Calculated properties

## hexagonal Sc4CuS2 (space group P6_3/mmc, no. 194)
r2SCAN results
formation energy per atom: -1.18 eV atom⁻¹

## Ti2MoHg (space group P4/mmm)
r2SCAN results
formation energy per atom: -0.19 eV atom⁻¹

## tetragonal Pt4SeS3 (space group P-4m2, no. 115)
r2SCAN results
formation energy per atom: -0.49 eV atom⁻¹

## rhombohedral CaZnTeS (space group R3m, no. 160)
r2SCAN+rVV10 results
formation energy per atom: -1.30 eV atom⁻¹

## WMoO4 (space group Cmmm)
r2SCAN+U results
formation energy per atom: -2.11 eV atom⁻¹

## Ti5MoN6 (space group C2/m)
r2SCAN results
formation energy per atom: -1.69 eV atom⁻¹

## rhombohedral CaHf(BO3)2 (space group R-3, no. 148)
PBE0 results
formation energy per atom: -3.08 eV atom⁻¹

## hexagonal Ta2Te3 (space group P6_3/mmc, no. 194), non-spin-polarized
r2SCAN+rVV10 results
formation energy per atom: -0.21 eV atom⁻¹

## cubic Na3PSe4
r2SCAN results
formation energy per atom: -0.91 eV atom⁻¹

## NpFe4Al8 (space group I4/mmm)
r2SCAN results
formation energy per atom: -0.33 eV atom⁻¹

## tetragonal RbNdTe4 (space group P4/nbm, no. 125)
HSE06+D3 results
formation energy per atom: -1.15 eV atom⁻¹

## rutile SnO2
HSE06 results
formation energy per atom: -1.69 eV atom⁻¹
measured: formation enthalpy = -581 kJ/mol (tetragonal, 293 K)

## trigonal Ag18CoN6Se5O18 (space group P3, no. 143)
r2SCAN results
formation energy per atom: -0.08 eV atom⁻¹

## Sc6PdTe2 (space group P-62m)
r2SCAN results
formation energy per atom: -0.83 eV atom⁻¹

## orthorhombic MgIn2O4 (space group Imma, no. 74)
r2SCAN results
formation energy per atom: -2.15 eV atom⁻¹

## monoclinic SrLaMgTaO6 (space group Pc, no. 7)
r2SCAN results
formation energy per atom: -3.40 eV atom⁻¹

## tetragonal ZnMnSnO4 (space group P4_122, no. 91)
r2SCAN+U results
formation energy per atom: -1.91 eV atom⁻¹

## monoclinic Sc2NiSi (space group P2_1/m, no. 11)
r2SCAN results
formation energy per atom: -0.70 eV atom⁻¹

## trigonal Rb2Pt2Ge (space group P-3m1, no. 164), non-spin-polarized
optB86b-vdW results
formation energy per atom: -0.24 eV atom⁻¹

## Y16SnRu15O48 (space group P-1)
r2SCAN results
formation energy per atom: -2.45 eV atom⁻¹

## MgHgZn2Se4 (space group I-42m)
r2SCAN+rVV10 results
formation energy per atom: -0.82 eV atom⁻¹

## Heusler Pd2MnAl
r2SCAN results
formation energy per atom: -0.72 eV atom⁻¹

## tetragonal SrZnAsF (space group P4/nmm, no. 129)
HSE06 results
formation energy per atom: -2.03 eV atom⁻¹

## rhombohedral WS2
r2SCAN+D4 results
formation energy per atom: -0.92 eV atom⁻¹
measured: WS2 (P63/mmc): formation enthalpy = -259.4 kJ/mol, or -0.8962 eV/atom (thermochemical tables)